Computed values

Within PBE, Cd$_{2}$SeTe$_{2}$Zn in P3m1, #156 is found to have a lowest zone-centre optic mode frequency (negative when imaginary) of 26.89 cm⁻¹.

CoFe$_{3}$Te$_{4}$ in P$\bar{4}$m2, #115 ((001) plane strained biaxially by -3%) was studied in PBE, where its mean density of states in a window of roughly ±0.2 eV centred on E$_{F}$ equals 0.943 states/eV per atom, its spin polarization near the Fermi level equals -10.76 % and its largest atomic spin magnetic moment equals 1.980 Bohr magnetons.

Within LDA, C$_{2}$SbV in P6$_{3}$mc, #186 is found to have a ΔE$_{f}$ of 0.86 eV atom⁻¹.

C$_{2}$GeSi$_{2}$Sn in Cm, #8 was studied in PBE, where its average volume per atom equals 15.5 Å³/atom.

Within RPBE, AlRh$_{2}$Ti in P4/mmm, #123 is found to have an average volume per atom of 14.6 Å³/atom.

HfNbO4 in P4/mmm was studied in PBE, where its ΔE$_{f}$ equals -2.82 eV atom⁻¹.

Within PBEsol, AsMnRu in P$\bar{6}$2m, #189 is found to have a magnetic moment per atom of 1.32 μB/atom. As measured, AsMnRu (P-62m) has a saturation moment per atom of 1.32 μB (powder, saturation magnetization).

Within PBEsol, Mn2CoPd in P4/mmm (+1% uniaxial strain along [001]) is found to have an average Fermi velocity of 3.281 10⁵ m/s, a spin polarization near the Fermi level of 51.71 %, a largest atomic spin magnetic moment of 3.446 Bohr magnetons, a strain-induced change in total energy of 0.462 meV per atom and a uniaxial stress (tension positive) of 1.189 GPa.

Within PW91, Co2NiCu in Pmm2 is found to have a magnetic moment per atom of 0.96 μB/atom.

Al$_{2}$O$_{6}$TiY in P4/mmm, #123 was studied in SevenNet-l3i5 (machine-learned potential), where its average volume per atom equals 9.8 Å³/atom.

Within PBE, ScBN2 in P3m1 (on the lattice of AlBN2) is found to have an elastic stiffness c11 of 326.1 GPa, an elastic stiffness c12 of 252.9 GPa, an elastic stiffness c13 of 330.7 GPa, an elastic stiffness c33 of 656.5 GPa and an elastic stiffness c44 of -295.3 GPa.

C$_{2}$SiTaTi$_{2}$ in P$\bar{6}$m2, #187 was studied in LDA, where its ΔE$_{f}$ equals -0.84 eV atom⁻¹.

FHg$_{2}$P in R3m, #160 was studied in PET-MAD-S 1.6 (machine-learned potential), where its average volume per atom equals 23.4 Å³/atom.

Na2H8AsPO10 in Pm (at 6 GPa) was studied in PBEsol, where its electron effective mass m* equals 0.69 m_0.

Within RPBE+D3, a nanosheet of AlBP$_{2}$ is found to have an ionization potential (IP) of 5.20 eV.

Si$_{8}$Ti$_{3}$W in Amm2, #38 (under uniaxial strain of +1% in the [100] direction) was studied in PET-OMAD-S (machine-learned potential), where its strain-induced change in total energy equals 0.740 meV per atom and its uniaxial stress (tension positive) equals 1.692 GPa.

Within PBEsol, MgPbSSe in R3m, #160 is found to have a theoretical electronic band gap of 1.01 eV.

Within vdW-DF-cx, Heusler Co$_{2}$SnTi is found to have an average volume per atom of 13.7 Å³/atom. In experiments on Co2SnTi (Fm-3m), the volume is 13.96 Å³/atom (diffraction).

Within GFN1-xTB (tight binding), AlB5As6 in Amm2 is found to have an average volume per atom of 17.4 Å³/atom.

cubic HfO$_{2}$ in Fm$\bar{3}$m, #225 was studied in r²SCAN+rVV10, where its electron effective mass m* equals 0.84 m_0.

Within PBEsol, GeHfO$_{8}$Sn$_{2}$ in Pm, #6 is found to have an average distance from the Sn site to its 5 nearest neighbors of 2.042 Å.

Within PBE, Ge3Si5 in Pm (remark: doubtful: the gap is so narrow that the bands may be inverted) is found to have a harmonic average of the effective mass of holes over crystal directions of 0.157 m_0.

Si2GeN4 in P21/m was studied in GFN1-xTB (tight binding), where its lowest zone-centre optic mode frequency (negative when imaginary) equals 110.7 cm⁻¹.

MnNi$_{2}$Pt in Cmmm, #65 was studied in PBEsol (remark: not the ground state), where its ρ$_{calc}$ equals 12.41 g/cc, its average nearest-neighbor distance equals 2.570 Å, its unit-cell parameter a equals 5.179 Å, its lattice constant b equals 7.077 Å, its c-axis length equals 2.683 Å and its average distance from the Mn site to its 12 nearest neighbors equals 2.592 Å.